PBE gives VNiSi (F-43m) a net magnetic moment of 0.30 μB/atom.
PBEsol gives orthorhombic FeNiB2 (Amm2) (+0.75% shear strain between [001] and [010]) a net magnetic moment of 0.23 μB/atom.
PBE+D3(BJ) gives trigonal MoReS3Se (P3m1) a net magnetic moment of 0.04 μB/atom.
RPBE gives tetragonal MnCuZnAl (P4mm) (at 8 GPa) a net magnetic moment of 0.60 μB/atom.
r²SCAN gives tetragonal CsCeO2 (P4/mmm) (+2% uniaxial strain along [001], other dimensions held) a net magnetic moment of 0.23 μB/atom.
PBE predicts that monoclinic CaMnSSe (Cm) (-0.8% uniaxial strain along [100]) has a net magnetic moment of 0.00 μB/atom.
r²SCAN gives K2CoTe2O6 (C2/m) a net magnetic moment of 0.00 μB/atom.
PBE predicts that Mn3Fe2Ni5 (P4/mmm) (+1.5% biaxial strain in the (001) plane) has a net magnetic moment of 1.99 μB/atom.
MS2 predicts that CsCl-type MnHg (Pm-3m) (remark: not the ground state) has a net magnetic moment of 2.05 μB/atom.
HSE06 predicts that a 2D sheet of CrSBr (chromium sulfide bromide) (+2.4% uniaxial strain in its plane, at right angles to a shortest lattice vector) has a net magnetic moment of 1.00 μB/atom.
PBEsol gives Ba2MnVO6 (Pmm2) a net magnetic moment of 0.35 μB/atom.
r²SCAN gives cubic perovskite barium ruthenate a net magnetic moment of 0.46 μB/atom. In the lab, BaRuO3 (Pm-3m) shows a saturation moment per atom of 0.16 μB (3C cubic perovskite).
PBEsol+U gives orthorhombic Cu2SeSO8 (Amm2) a net magnetic moment of 0.17 μB/atom.
PBE gives hexagonal VMnFe4 (P-6m2) (remark: doubtful) a net magnetic moment of 1.14 μB/atom.
PBE+U predicts that monoclinic Gd2RuAgO6 (P21/c) has a net magnetic moment of 0.00 μB/atom.
PBEsol predicts that FeCoMnNi (Pmmm) (-2% uniaxial strain along [100]) has a net magnetic moment of 1.02 μB/atom. In the lab, unstrained FeCoMnNi (fcc, Fm-3m) shows a saturation moment per atom of 0.19 μB (as-cast, not at 0 K).
PBE gives hexagonal Li2Fe3TeO8 (P63mc) (+4.5% biaxial strain in the (0001) plane) a net magnetic moment of 1.00 μB/atom.
PBE gives tetrataenite (NiFe) (+0.8% uniaxial strain along [001]) a net magnetic moment of 1.63 μB/atom. Experiment gives unstrained Fe0.5Ni0.5 (alloy, Fm-3m) a saturation moment per atom of 1.56 μB (single crystal, 300 K, disordered, volume magnetization).
PBEsol gives La2NiTiO6 (P4/mmm) (at 6 GPa) a net magnetic moment of 0.04 μB/atom.
PBE predicts that trigonal RhCo (P3m1) has a net magnetic moment of 1.09 μB/atom.
PBE0 gives tetragonal KNaFeF4 (I4mm) (at 9 GPa) a net magnetic moment of 0.00 μB/atom.
LDA+U predicts that rhombohedral ZnNiFe4O8 (R3m) has a net magnetic moment of 1.57 μB/atom. As measured, Zn0.5Ni0.5Fe2O4 (alloy, spinel, Fd-3m) has a saturation moment per atom of 0.714 μB (low temperature).
PBEsol gives tetragonal LiVF4 (I41md) (+3.6% biaxial strain in the (100) plane) a net magnetic moment of 0.33 μB/atom.
PBE predicts that monoclinic Hf2Ti2VSi3 (Pm) (-0.75% biaxial strain in the (010) plane) has a net magnetic moment of 0.08 μB/atom.
r²SCAN predicts that tetragonal Sr2RuBiO6 (P4/mmm) has a net magnetic moment of 0.26 μB/atom.
r²SCAN predicts that monoclinic Pb2MnNbO6 (P21/m) has a net magnetic moment of 0.40 μB/atom.
PBE gives tetragonal BaTi3O6 (P4/mmm) (at 6 GPa) a net magnetic moment of 0.17 μB/atom.
PBE+U predicts that orthorhombic Li5EuIn (Pnma) has a net magnetic moment of 0.00 μB/atom.
LAK predicts that MnNi3Al2 (I4/mmm) (I4/mmm order with 56% unlike pairs) has a net magnetic moment of 0.87 μB/atom.
LAK predicts that rhombohedral FePd (iron palladium) (R-3m) has a net magnetic moment of 1.65 μB/atom. Measurements on FePd (disordered fcc, Fm-3m) find a saturation moment per atom of 1.5 μB (298 K, atomically disordered).
rev-vdW-DF2 gives MnBi2Te4 (R-3m) (+3% biaxial strain in the (0001) plane) a net magnetic moment of 0.71 μB/atom.
vdW-DF-cx predicts that La2FeAlO6 (R-3) (-3% biaxial strain in the (0001) plane) has a net magnetic moment of 0.10 μB/atom.